We ran r2SCAN, at 300 K with vibrations on NbBO4 (I41/amd) and found that its vibrationally corrected r²SCAN volume at 300 K is 8.95 Å³ per atom. Experiment gives it a volume of 8.81 Å³/atom (diffraction).

When Cr2Ti2O7 (P-1) is calculated with r2SCAN+U (remark: without LO-TO splitting), the highest-frequency Γ mode without LO–TO splitting is 785 1/cm.